Co3Ni [R-3m], (11-20) surface, 3.7 Å film by r2SCAN+rVV10 => magnetic moment 1.7 Bohr magnetons per atom
VFe4Pt5 [P4/mmm] by optB88-vdW => magnetic moment 1.3 Bohr magnetons per atom
L10 NiCo [P4/mmm] by DFT-PBEsol => magnetic moment 1.1 Bohr magnetons per atom [experimental value: NiCo (alloy, Fm-3m): saturation moment per atom = 1.235 μB (magnetic induction)]
CrCo5 [P1] by DFT-r2SCAN (remark: doubtful) => magnetic moment 0.9 Bohr magnetons per atom
Co-Ni-Cu compound CoNiCu6 [R3m], (11-20) facet, film thickness 5.0 Å by DFT-PBEsol => magnetic moment 0.3 Bohr magnetons per atom
barium strontium iron oxide (BaSr2Fe2O6) [I4/mmm] by HISS (remark: not the ground state) => magnetic moment 0.9 Bohr magnetons per atom
Fe-Ga-Al compound Fe3GaAl [R-3m], (10-11) facet, film thickness 16.7 Å by DFT-r2SCAN => magnetic moment 1.3 Bohr magnetons per atom
RhNi3 [I4/mmm], (100) surface, 3.5 Å film by DFT-r2SCAN => magnetic moment 0.9 Bohr magnetons per atom
zircon-type CrEuO4 by DFT-PBEsol => magnetic moment 1.2 Bohr magnetons per atom
vanadium selenide (VSe2) [P-6m2] by DFT (LDA) => magnetic moment 0.2 Bohr magnetons per atom
Ti-Mn-Fe-Co compound TiMnFeCo [F-43m] by TM (remark: doubtful) => magnetic moment 1.0 Bohr magnetons per atom
Pd-Ni compound Pd2Ni [I4/mmm], (001) facet, film thickness 10.9 Å by WC => magnetic moment 0.5 Bohr magnetons per atom
barium silver vanadium telluride (BaAgVTe3) [P21/m] by DFT-r2SCAN => magnetic moment 0.3 Bohr magnetons per atom
Fe-Co-Ni compound FeCo4Ni4 [I4/mmm], (001) facet, film thickness 3.5 Å by DFT (LDA) => magnetic moment 1.4 Bohr magnetons per atom
Cr-Ru-Ir-Ga compound CrRuIrGa, slab cut parallel to the (110) plane, approximately 10 Å thick, with Mn on the outermost Cr sites by DFT-r2SCAN => magnetic moment 0.7 Bohr magnetons per atom
Co6Cu [C2/m], (001) surface, 14.7 Å film by DFT-r2SCAN => magnetic moment 1.6 Bohr magnetons per atom
RhCs2F4Cl2 [I4/mmm] by HSE03 => magnetic moment 0.1 Bohr magnetons per atom
BaVNiP2 [I-4m2], (100) surface, 3.9 Å film by DFT-r2SCAN => magnetic moment 0.2 Bohr magnetons per atom
Ru-Co-Ga compound RuCo2Ga4 [I4/mmm] by DFT-PBEsol => magnetic moment 0.1 Bohr magnetons per atom
Ni4Pd [Immm] by HSEsol => magnetic moment 0.7 Bohr magnetons per atom
Nb-V-Fe compound NbV4Fe5 [P4/mmm], (110) facet, film thickness 4.0 Å by DFT-PBEsol (remark: doubtful) => magnetic moment 0.1 Bohr magnetons per atom
MnPd3Ga2 [P4/mmm], (110) surface, 4.4 Å film by DFT-HSE06 => magnetic moment 0.8 Bohr magnetons per atom
Ni-Zn compound Ni4Zn [I4/m], (110) facet, film thickness 3.9 Å by vdW-DF2 => magnetic moment 0.4 Bohr magnetons per atom
MnGa2O4 [C2/m], (110) surface, 5.7 Å film by DFT-PBEsol (remark: not the ground state) => magnetic moment 0.7 Bohr magnetons per atom